Within PBEsol, tetragonal RuCuAl2 (P4/mmm, tetragonal) is found to have a density of states N(E) averaged over approximately EF ± 0.2 eV of 0.298 states/eV per atom, a mean Fermi speed of 6.629 10⁵ m/s, a Hill shear modulus of 90.89 GPa, a Young's modulus (Voigt–Reuss–Hill average) of 231.6 GPa, a c11 of 267.0 GPa and a c12 of 126.1 GPa.
Within MS2, monoclinic HfIr2NiSi4 (Pm, monoclinic) (+1.6% biaxial strain in the (010) plane) is found to have a density of states N(E) averaged over approximately EF ± 0.2 eV of 0.516 states/eV per atom.
Within r2SCAN, Ru2Cl3I3 (Amm2) is found to have a density of states N(E) averaged over approximately EF ± 0.2 eV of 0.667 states/eV per atom.
Within PBE, SnZnSe2 (R-3m) is found to have a density of states N(E) averaged over approximately EF ± 0.2 eV of 0.125 states/eV per atom.
Within LAK, tetragonal SnHgSeTe (P4/mmm, tetragonal) is found to have a density of states N(E) averaged over approximately EF ± 0.2 eV of 0.224 states/eV per atom and a mean Fermi speed of 8.788 10⁵ m/s.
Within PBE, cubic MgIn3 (Pm-3m, cubic) is found to have a density of states N(E) averaged over approximately EF ± 0.2 eV of 0.414 states/eV per atom, a mean Fermi speed of 12.30 10⁵ m/s, a Drude plasma energy ħω_p averaged over directions of 8.451 eV and an orientation-averaged ρλ product of 9.765 10⁻¹⁶ Ω m².
Ta2Si3C5 (R3m) was studied in PBEsol, where its density of states N(E) averaged over approximately EF ± 0.2 eV equals 0.204 states/eV per atom.
hexagonal NbMoTe4 (P-6m2, hexagonal) (+3.6% biaxial strain in the (0001) plane) was studied in PBE, where its density of states N(E) averaged over approximately EF ± 0.2 eV equals 0.530 states/eV per atom.
orthorhombic WTiO4 (Cmmm, orthorhombic) (+1.5% biaxial strain in the (001) plane) was studied in PBE, where its density of states N(E) averaged over approximately EF ± 0.2 eV equals 0.629 states/eV per atom, its strain-induced change in total energy equals 6.035 meV per atom and its mean in-plane stress σ∥ (positive = tensile) equals 5.883 GPa.
Within LDA, orthorhombic Fe3Co3Pt2 (Pmmm, orthorhombic) (+2.25% uniaxial strain along [100]) is found to have a density of states N(E) averaged over approximately EF ± 0.2 eV of 1.246 states/eV per atom, a spin polarization around the Fermi energy of -24.64 % and a maximum atom-resolved spin moment of 2.541 μB.
Ti2SiGe (C2/m) (-3.6% biaxial strain in the (001) plane, other dimensions held) was studied in r2SCAN+rVV10, where its density of states N(E) averaged over approximately EF ± 0.2 eV equals 0.449 states/eV per atom and its mean Fermi speed equals 3.747 10⁵ m/s.
Within LDA, cubic KCuF3 (potassium copper fluoride) (Pm-3m, cubic) is found to have a density of states N(E) averaged over approximately EF ± 0.2 eV of 0.336 states/eV per atom.
PtInAl (F-43m) (+2.4% biaxial strain in the (001) plane) was studied in r2SCAN, where its density of states N(E) averaged over approximately EF ± 0.2 eV equals 0.373 states/eV per atom, its mean Fermi speed equals 11.04 10⁵ m/s, its strain-induced change in total energy equals 9.390 meV per atom and its mean in-plane stress σ∥ (positive = tensile) equals 3.363 GPa.
A 2D sheet of NiFePBr (+1.6% uniaxial strain in its plane, at right angles to a shortest lattice vector) was studied in LDA, where its density of states N(E) averaged over approximately EF ± 0.2 eV equals 0.617 states/eV per atom, its strain-induced change in total energy equals 1.713 meV per atom and its uniaxial stress (tension positive) equals 1.067 N/m.
Within r2SCAN, TiHfS2Se2 (P2/m) (remark: doubtful) is found to have a density of states N(E) averaged over approximately EF ± 0.2 eV of 0.073 states/eV per atom.
Within LDA, CsCl-type TiCu is found to have a density of states N(E) averaged over approximately EF ± 0.2 eV of 1.538 states/eV per atom, a mean Fermi speed of 2.281 10⁵ m/s, a spin polarization around the Fermi energy of 4.46 %, a maximum atom-resolved spin moment of 0.292 μB and a ΔE relative to P-6m2 of -124.3 meV per atom.
monoclinic PtPdSi2 (P21/m, monoclinic) (+2.4% uniaxial strain along [001]) was studied in SCAN, where its density of states N(E) averaged over approximately EF ± 0.2 eV equals 0.262 states/eV per atom.
A sheet of GeIn2STe3 (on the lattice of GeAs2STe3) was studied in PBE, where its density of states N(E) averaged over approximately EF ± 0.2 eV equals 0.292 states/eV per atom.
Within PBE, orthorhombic Hf4C3N (Cmmm, orthorhombic) (+3% uniaxial strain along [100], other dimensions held) is found to have a density of states N(E) averaged over approximately EF ± 0.2 eV of 0.166 states/eV per atom.
Within LDA (VWN), rhombohedral La2Au4AgAl (R-3m, rhombohedral) is found to have a density of states N(E) averaged over approximately EF ± 0.2 eV of 0.510 states/eV per atom.
D022 VNi3 (I4/mmm, tetragonal) (at 4.5 GPa) was studied in PBE, where its density of states N(E) averaged over approximately EF ± 0.2 eV equals 0.640 states/eV per atom and its mean Fermi speed equals 2.801 10⁵ m/s.
Within PW91, trigonal ZrMoN2 (P-3m1, trigonal) is found to have a density of states N(E) averaged over approximately EF ± 0.2 eV of 0.317 states/eV per atom and a mean Fermi speed of 3.584 10⁵ m/s.
perovskite strontium cobaltite (+1% biaxial strain in the (001) plane) was studied in PBEsol, where its density of states N(E) averaged over approximately EF ± 0.2 eV equals 0.671 states/eV per atom, its spin polarization around the Fermi energy equals -74.58 %, its maximum atom-resolved spin moment equals 1.779 μB, its strain-induced change in total energy equals 1.597 meV per atom and its mean in-plane stress σ∥ (positive = tensile) equals 2.431 GPa. In the lab, SrCoO3 (cubic perovskite, Pm-3m) shows an ordered moment of 2.5 μB (single crystal, for Co, high-pressure synthesis).
Within PBE, ε-Cu3Sn (Pmmn) (+2.4% biaxial strain in the (001) plane) is found to have a density of states N(E) averaged over approximately EF ± 0.2 eV of 0.264 states/eV per atom, a strain-induced change in total energy of 5.770 meV per atom and a mean in-plane stress σ∥ (positive = tensile) of 2.628 GPa.
tetragonal CoAl3 (P4/mmm, tetragonal) was studied in LDA, where its density of states N(E) averaged over approximately EF ± 0.2 eV equals 0.445 states/eV per atom, its mean Fermi speed equals 5.810 10⁵ m/s, its Hill shear modulus equals 32.55 GPa, its Young's modulus (Voigt–Reuss–Hill average) equals 89.26 GPa, its c11 equals 247.5 GPa and its c12 equals 65.39 GPa.
monoclinic CuInTe2 (copper indium telluride) (C2/m, monoclinic) (+1% biaxial strain in the (100) plane, other dimensions held) was studied in LDA (VWN), where its density of states N(E) averaged over approximately EF ± 0.2 eV equals 0.676 states/eV per atom and its mean Fermi speed equals 5.680 10⁵ m/s.
Within PBEsol, tetragonal PbTi2HfO6 (P4/mmm, tetragonal) is found to have a density of states N(E) averaged over approximately EF ± 0.2 eV of 0.295 states/eV per atom.
RhCo (R-3m) (+2% uniaxial strain along [11-20], other dimensions held) was studied in PBE, where its density of states N(E) averaged over approximately EF ± 0.2 eV equals 1.490 states/eV per atom, its mean Fermi speed equals 3.403 10⁵ m/s, its spin polarization around the Fermi energy equals -35.08 %, its maximum atom-resolved spin moment equals 1.939 μB, its strain-induced change in total energy equals 5.705 meV per atom and its tension-positive uniaxial stress equals 7.067 GPa.
Within LAK, monoclinic Pt2Ni2GeSi3 (Pm, monoclinic) is found to have a density of states N(E) averaged over approximately EF ± 0.2 eV of 0.260 states/eV per atom.
Ni3Au3InSn (Pmm2) was studied in SCAN, where its density of states N(E) averaged over approximately EF ± 0.2 eV equals 0.570 states/eV per atom, its spin polarization around the Fermi energy equals -30.86 % and its maximum atom-resolved spin moment equals 0.976 μB.
Heusler MnPd2Sb (+1.6% uniaxial strain along [001]) was studied in LDA, where its density of states N(E) averaged over approximately EF ± 0.2 eV equals 0.450 states/eV per atom, its mean Fermi speed equals 5.202 10⁵ m/s, its spin polarization around the Fermi energy equals -15.86 % and its maximum atom-resolved spin moment equals 3.853 μB. Experiment gives unstrained MnPd2Sb (Fm-3m) an ordered moment of 4.4 μB (for Mn, magnetic and neutron diffraction study).
Within PBE, tetragonal Fe3Co2Mn (P4/mmm, tetragonal) (-3% biaxial strain in the (001) plane, other dimensions held) is found to have a density of states N(E) averaged over approximately EF ± 0.2 eV of 0.983 states/eV per atom, a spin polarization around the Fermi energy of -6.78 %, a maximum atom-resolved spin moment of 2.662 μB, a strain-induced change in total energy of 28.39 meV per atom and a mean in-plane stress σ∥ (positive = tensile) of -13.98 GPa.